Computed values

formula	symmetry	system	functional	remark	result	measured
BiNi2ScO6	R3	neutral V_O	r²SCAN	-	change in total cell magnetization due to one vacancy 0.00 Bohr magnetons	-
Al7W12TcO48	P1	-	r²SCAN	-	volume per atom 15.6 Å^3/atom	-
GaAl3P4	P-43m	Li on Ga's site	the study of a defect (r²SCAN, against HSE06's band edges, with one trapped carrier's self-interaction removed)	-	energy of formation of the defect with the Fermi energy at the gap centre, in the growth limit that favours it 1.95 eV	-
Ho2CdGe2	P4/mbm	(310)-oriented surface	r²SCAN	-	work function 3.74 eV	-
Al4CO4	Cmc21	-	r²SCAN	-	D_calc 2.74 g/cm³; energy relative to competing phases -2 meV per atom; cohesion energy 6.21 eV atom⁻¹	-
Na12Co4GeO4(CO3)4(PO4)3	P1	-	r²SCAN+U	-	modulus of rigidity (G) 22 GPa; Young's modulus E 59 GPa	-
Y2PdGe	P21/m	-	r²SCAN+rVV10	-	D_calc 6.51 g/cm³; energy relative to competing phases 9 meV per atom; cohesion energy 5.28 eV atom⁻¹; electronic density of states at the Fermi level N(EF) 0.17 per eV per atom	-
Cu3AsTe4	I-42m	interstitial Ar	r²SCAN+rVV10	with the framework broken	binding energy of a single interstitial Ar atom -2.56 eV	-
Hf2TiN2	C2/m	-	r²SCAN	-	modulus of rigidity (G) 133 GPa; Young's modulus E 331 GPa	-
Pt7Sn8MoS8	P1	-	r²SCAN	-	formation energy per atom -0.56 eV atom⁻¹	-
Ba(VO)2(AsO4)2	P2_1/c	-	r²SCAN+U	-	modulus of rigidity (G) 29 GPa; Young's modulus E 75 GPa	-
ordered MgSnAs0.5P1.5	C2	Ni_Mg	the study of a defect (r²SCAN+rVV10, against HSE06's band edges)	-	energy of formation of the defect with the Fermi energy at the gap centre, in the growth limit that favours it 1.56 eV; E_form (lowest-energy defect site, midgap EF, growth conditions favouring the defect) 1.56 eV	-
Be15VO16	P1	(1-21) surface	r²SCAN	may be polar	specific surface energy 1.26 J m-2	-
PrPd2Cu3	Imm2	(121)-oriented surface	r²SCAN	-	specific surface energy 1.42 J m-2	-
Cs8In2O7	P2_1/c	(010)-oriented surface	r²SCAN	-	specific surface energy 0.22 J m-2	-
HfSe3	P2_1/m	-	an optimally tuned hybrid (PBE-based, with a spin-orbit correction)	-	calculated energy difference ΔEg between the smallest direct and fundamental band gaps using the optimally tuned (OT) hybrid 0.39 eV	-
fcc Cu	-	(111)-oriented surface	r²SCAN+rVV10	-	work function 4.96 eV	work function 4.9 eV (fcc, (111) face, STM local work function spectroscopy)
ordered W0.875Mo0.125S2	R3m	-	HSE06+D3	-	calculated bandgap 1.31 eV	-
CrSn7O16	R-3	-	r²SCANh	the magnetic order is undecided	magnetic moment 0.08 Bohr magnetons per atom	-
W2Fe3Si	P6_3/mmc	-	r²SCAN	-	magnetic moment 1.22 Bohr magnetons per atom	-
CaMnTeO6	P312	-	r²SCAN+U	-	site magnetic moment (max.) 2.61 Bohr magnetons; net magnetization 0.00 T; FM stabilisation energy against the most favourable competing order -1 meV per magnetic atom	-
Pb3Bi2Te6	R-3m	-	r²SCAN+rVV10	-	modulus of rigidity (G) 22 GPa; Young's modulus E 54 GPa	-
Pd5GaAs	P4/mmm	(201)-oriented surface	r²SCAN	-	specific surface energy 1.40 J m-2	-
Ba2B2O5	P2_1/c	-	r²SCAN	-	modulus of rigidity (G) 21 GPa; Young's modulus E 58 GPa	-
Li2CdSiTe4	I-42m	-	r²SCAN+rVV10	-	bulk modulus B 31 GPa	-
Li2SiO3	Cmc2_1	neutral V_O, O-rich	HSE	-	formation enthalpy 5.91 eV	-
FeZr24W7N48	Cm	(021)-oriented surface	r²SCAN	-	specific surface energy 1.02 J m-2	-
CoSn15Te16	P1	-	r²SCAN+rVV10	-	site magnetic moment (max.) 2.29 Bohr magnetons; net magnetization 0.00 T; spin polarization ratio at the Fermi energy (absolute value) 52 %; FM stabilisation energy against the most favourable competing order -13 meV per magnetic atom	-
Zn2Al3CrO8	R-3m	-	HSE	-	calculated bandgap 5.24 eV	-
Ti4C3N	R-3m	(0001)-oriented surface	the study of adsorption in HSE06 (starting from r²SCAN's structures)	-	H adsorption energy (HSE06) -0.929 eV	-
wurtzite MgSe	P63mc	-	r²SCAN+rVV10	-	D_calc 3.29 g/cm³; energy relative to competing phases 19 meV per atom; cohesion energy 3.71 eV atom⁻¹	MgSe (phase not stated): cohesive energy 662 kJ/mol (heats of formation); MgSe (rock salt, Fm-3m): density 4.21 g/cm³
Ga2SeS5	P1	-	r²SCAN+rVV10, without spin-orbit coupling, averaged at 300 K, over all directions	-	direction-averaged hole mass 1.68 m₀	-